Computed values

r2SCAN run on GaAsSSe3 (space group P1) finished: total (electronic + ionic) dielectric constant = 10
PET-MAD-S 1.6 (machine-learned potential) run on Al3GaIn2P6 (space group C222) finished: G_VRH = 40.19 GPa, Hill Young's modulus EH = 102.1 GPa, Voigt-Reuss-Hill Poisson ratio ν_VRH = 0.270, empirically estimated Vickers hardness = 6.068 GPa, polycrystalline P-wave velocity = 5.998 km/s, shear sound speed (polycrystalline) = 3.365 km/s
vdW-DF-cx run on TiZrHfSe6 (space group P312) finished: density of states N(E) averaged over approximately EF ± 0.2 eV = 0.185 states/eV per atom
PBEsol run on InNb5 (space group P4/mmm) finished: density of states N(E) averaged over approximately EF ± 0.2 eV = 0.760 states/eV per atom, G_VRH = 51.49 GPa, Hill Young's modulus EH = 140.0 GPa, single-crystal elastic constant C11 = 251.9 GPa, single-crystal elastic constant C12 = 129.4 GPa, single-crystal elastic constant C13 = 124.9 GPa
r2SCAN run on AuRbSe (space group Cmcm) finished: electron band mass = 0.41 m0
PET-OMat-S (machine-learned potential) run on Zn2NaRbP2 (space group P-3m1) finished: single-crystal elastic constant C44 = 15.62 GPa, Voigt-Reuss-Hill Poisson ratio ν_VRH = 0.222, polycrystalline P-wave velocity = 4.613 km/s, shear sound speed (polycrystalline) = 2.757 km/s, ΘD (elastic) = 316.4 K
r2SCAN run on Mo2YLaN6 (space group Pm), +1.2% uniaxial strain parallel to [001] (remark: without LO-TO splitting) finished: highest optical phonon frequency at Γ = 943 1/cm
LDA run on Al2GaN3 (space group Immm), -0.8% uniaxial strain parallel to [010] finished: computed minimum direct band gap = 2.642 eV [measured: Al2GaN3 (alloy, P63mc): band gap = 4.87 eV (film, optical transmittance and reflectance)]
PBEsol+D3 run on Ba2Cs2AsSb (space group P4mm) finished: electron band mass = 0.25 m0
SevenNet-0 (machine-learned potential) run on TlGaAl3As5 (space group Imm2) finished: average volume per atom = 25 A^3/atom
HSE06 run on NiSi2 (space group Fm-3m), -1.5% biaxial strain parallel to (110) finished: average volume per atom = 13 A^3/atom [measured: unstrained NiSi2 (Fm-3m): volume = 13.17 Å³/atom (diffraction)]
MACE-MPA-0 (machine-learned potential) run on Al3B2As4Sb (space group R3m) finished: average volume per atom = 21 A^3/atom
PBEsol run on SnCdCu2STe3 (space group Cm) finished: average volume per atom = 27 A^3/atom
HSE06 run on Y2InAlS6 (space group R3) finished: electron band mass = 0.67 m0
r2SCAN run on Ga2ZnTe4 (space group P-42m) finished: crystallographic density Dx = 5.547 g/cm^3, mean nearest-neighbour (NN) spacing = 2.650 Å, cell length a = 5.943 Å, c-axis length = 6.061 Å, Ga-site bond length averaged over the 4 nearest neighbours = 2.650 Å [measured: Ga2ZnTe4 (defect chalcopyrite, I-4): density = 5.67 g/cm³ (structure type marked uncertain)]
LDA run on ZrBaP2 (space group R-3m) (remark: without LO-TO splitting) finished: highest optical phonon frequency at Γ = 317 1/cm
PBEsol+U run on TiSrP2O8 (space group C2/m), fixed SrHfP2O8 cell finished: computed band gap = 3.0 eV [measured: unstrained TiSrP2O8 (phase not stated): optical gap = 3.6 eV (UV absorption edge, UV-Vis absorption)]
optB88-vdW run on Pd2CsH (space group Fd-3m) finished: B0 = 59 GPa
PET-MAD-S 1.6 (machine-learned potential) run on AlRuMo6 (space group Pm-3) finished: wavenumber of the lowest-lying optical phonon at the Brillouin zone centre (negative if imaginary) = 121.6 1/cm
GAM run on AlGa5P2As4 (space group R3), +1.2% uniaxial strain parallel to [1-100] finished: computed band gap = 0.7 eV
PBEsol run on IrNbTa2 (space group P4/mmm) finished: single-crystal elastic constant C13 = 196.3 GPa, single-crystal elastic constant C33 = 338.1 GPa, single-crystal elastic constant C44 = 84.67 GPa, Voigt-Reuss-Hill Poisson ratio ν_VRH = 0.336, polycrystalline P-wave velocity = 4.772 km/s, shear sound speed (polycrystalline) = 2.372 km/s
r2SCAN run on AgScF4 (space group P4/mmm) finished: mean electronic dielectric constant ε∞ = 2.872, polarization-averaged long-wavelength refractive index = 1.695, Δn (ne − no) = 0.012
HSE12 run on Mg2Zr2Hg (space group I4/mmm) finished: average volume per atom = 22 A^3/atom
MACE-MPA-0 (machine-learned potential) run on Ir2ZrCa (space group P4/mmm), -1.5% biaxial strain parallel to (001) (remark: without LO-TO splitting) finished: highest optical phonon frequency at Γ = 231 1/cm